When BaB2HfO6 (R-3) is calculated with hybrid DFT (HSE06), the calculated min. direct gap is 6.652 eV, the harmonic mean of the directional hole effective masses is 3.586 mₑ, the polycrystalline shear modulus in the Voigt-Reuss-Hill approximation is 43.21 GPa, the E_VRH is 113.1 GPa, the elastic constant C11 is 251.1 GPa and the elastic constant C12 is 70.68 GPa.
When In3AlP3As (Pmm2) is calculated with revTPSS, the calculated min. direct gap is 0.936 eV.
When half-Heusler TaIrSn is calculated with RS-DDH, the calculated min. direct gap is 1.899 eV. In experiments on TaIrSn (F-43m), the smallest direct gap is 2.4 eV (powder, diffuse reflectance).
We ran r2SCAN+rVV10+SOC on CdAu2F8 (C2/m) and found that its calculated min. direct gap is 2.129 eV.
We ran DD-RSH-CAM on ε-InSe (under +1.12% shear between [1-100] and [0001]) and found that its calculated min. direct gap is 1.502 eV. Experimentally, unstrained InSe (P-6m2) has a band gap of 1.31 eV (4 K, near-band-edge photoluminescence peak).
We ran DFT (PBEsol) on Cs2KZrOCl5 (I4mm) and found that its calculated min. direct gap is 3.570 eV.
When BaZnOS (P3m1) is calculated with hybrid DFT (HSE06), the calculated min. direct gap is 3.563 eV.
When Zr2PbGeS6Se2 (Cm) (under biaxial strain of +1% in the (100) plane) is calculated with HSE06+D3(BJ), the calculated min. direct gap is 1.364 eV.
When Ag3VSe4 (P-43m) is calculated with hybrid DFT (HSE06), the calculated min. direct gap is 1.794 eV.
When In3Al3P2As4 (P3m1) is calculated with DFT (PBEsol), the calculated min. direct gap is 0.530 eV.
When LaAuTe2 (Pnnm) is calculated with TPSSh, the calculated min. direct gap is 2.097 eV.
We ran HISS on Ca2Na2SeTeF2 (P4mm) and found that its calculated min. direct gap is 3.051 eV, its harmonic mean of the directional hole effective masses is 0.604 mₑ, its polycrystalline shear modulus in the Voigt-Reuss-Hill approximation is 17.28 GPa, its E_VRH is 45.92 GPa, its elastic constant C11 is 82.05 GPa and its elastic constant C12 is 20.22 GPa.